Calculated properties

Crystal & Symmetry & System & Functional & Remark & Result & experiment \\
\hline
ReNF$_{3}$ & No. 82 & - & r2SCAN+rVV10 & - & crystal density 6.05 g/cc; atomisation energy per atom 4.83 eV atom⁻¹ & - \\
RbMnBr$_{3}$ & No. 63 & - & r2SCAN+U & - & lowest energy among non-FM spin configurations, referenced to FM -8 meV per magnetic atom & - \\
GeAsTe & No. 166 & - & r2SCAN+D4 & - & V/N 25.9 A^3/atom & - \\
cubic Rb2GeF6 & Fm-3m & - & r2SCAN meta-GGA & - & V/N 17.1 A^3/atom & Rb2GeF6 (P63mc): volume 16.35 Å³/atom (diffraction) \\
CsAu$_{2}$As & No. 74 & - & r2SCAN meta-GGA & - & formation energy with respect to competing phases 40 meV per atom & - \\
matlockite-type BaIF & - & - & HSE06 hybrid DFT & - & computed smallest direct gap 5.05 eV; crystal density 5.27 g/cc; formation energy with respect to competing phases -40 meV per atom & BaIF (P4/nmm): density 5.45 g/cm³ (Eu-doped) \\
FeRu(PO$_{4}$)$_{2}$ & No. 12 & - & r2SCAN+U & - & formation energy per atom -2.02 eV atom⁻¹ & - \\
Zn2MnI6 & P2/c & - & r2SCAN+U+rVV10 & - & computed bandgap energy 2.95 eV & - \\
BaSbF$_{5}$ & No. 129 & - & DFT (PBE) & - & formation energy per atom -3.01 eV atom⁻¹ & - \\
AgGaSeS & P32 & - & DFT (PBE) & - & magnetization M 0.00 μ_B/atom & - \\
CrTe2 & Fd-3m & - & DFT (PBE) & - & V/N 27.0 A^3/atom & - \\
Rb2HgF4 & I4/mmm & - & r2SCAN+rVV10 & - & V/N 20.2 A^3/atom & - \\
BaNd2ZnO5 & I4/mcm & - & G₀W₀@r2SCAN & 4f levels left out & G0W0-corrected r2SCAN minimum direct band gap 5.33 eV; G₀W₀/r²SCAN gap difference E$_{g}$(direct) − E$_{g}$(fundamental) 0.16 eV & - \\
BaOs2O6 & P-31m & - & r2SCAN meta-GGA & - & crystal density 7.48 g/cc; atomisation energy per atom 5.53 eV atom⁻¹ & - \\
LiBeP & No. 129 & - & r2SCAN meta-GGA & - & computed bandgap energy 1.52 eV & - \\
Sr$_{3}$Zn$_{2}$Ge$_{2}$ & No. 71 & - & r2SCAN meta-GGA & - & formation energy per atom -0.46 eV atom⁻¹ & - \\
ThOs$_{2}$Si$_{2}$ & No. 139 & - & r2SCAN meta-GGA & - & magnetization M 0.00 μ_B/atom & - \\
RbLi2As & Pmmn & - & HSE06 hybrid DFT & - & computed bandgap energy 1.30 eV & - \\
NaCaN & P42/mmc & - & r2SCAN meta-GGA & - & magnetization M 0.00 μ_B/atom & - \\
Ti4CrMn6Fe & P-3m1 & double counting: fixed, kelvin: 600 & PBEsol+DMFT at 600 K with a fixed double counting & - & relative DMFT spectral weight of the magnetic ions at the poorer gap edge (taken as 0 for no gap or a gap set by a wide band) 0.0 % & - \\
LiNi$_{2}$Al & No. 139 & - & r2SCAN meta-GGA & - & formation energy per atom -0.36 eV atom⁻¹ & - \\
Na$_{3}$Ba$_{2}$V$_{2}$Se$_{8}$ & No. 81 & - & r2SCAN meta-GGA & - & computed bandgap energy 0.28 eV & - \\
Ni$_{3}$B$_{2}$ & No. 15 & - & r2SCAN meta-GGA & - & magnetization M 0.00 μ_B/atom & - \\
Hg3AuO2Br & Cc & - & r2SCAN+rVV10 & - & magnetization M 0.00 μ_B/atom & - \\
CsAu$_{3}$Tl$_{2}$As$_{2}$ & No. 166 & - & r2SCAN+rVV10 & - & magnetization M 0.00 μ_B/atom & - \\
PbSnS$_{2}$ & No. 166 & - & DFT (PBE) & - & crystal density 6.21 g/cc; formation energy with respect to competing phases 27 meV per atom; atomisation energy per atom 3.53 eV atom⁻¹; DOS at E$_{F}$ 0.006 per eV per atom & PbSnS2 (teallite, GeS type, Pnma): density 6.501 g/cm³ (298 K, X-ray diffraction) \\
BaSiN2 & Cmce & - & the RPA on formation and cohesion (on PBEsol's orbitals) & - & cohesive energy in the random-phase approximation 5.20 eV atom⁻¹; energy of formation from the elements within the RPA -1.26 eV atom⁻¹ & - \\
AlSb$_{2}$Se$_{2}$Br$_{5}$ & No. 2 & - & r2SCAN+D4 & - & formation energy per atom -0.77 eV atom⁻¹ & - \\
SrMn$_{2}$O$_{4}$ & No. 20 & - & r2SCAN+U+rVV10 & - & crystal density 5.32 g/cc & - \\
ScIr$_{3}$ & No. 123 & - & r2SCAN meta-GGA & - & crystal density 17.10 g/cc; formation energy with respect to competing phases 54 meV per atom; atomisation energy per atom 6.95 eV atom⁻¹; DOS at E$_{F}$ 0.64 per eV per atom & - \\
Sr$_{5}$NiZn$_{4}$ & No. 2 & - & r2SCAN meta-GGA & - & computed bandgap energy 0.00 eV & - \\
Rb$_{2}$AgAuI$_{6}$ & No. 12 & - & r2SCAN+rVV10 & - & V/N 39.1 A^3/atom & - \\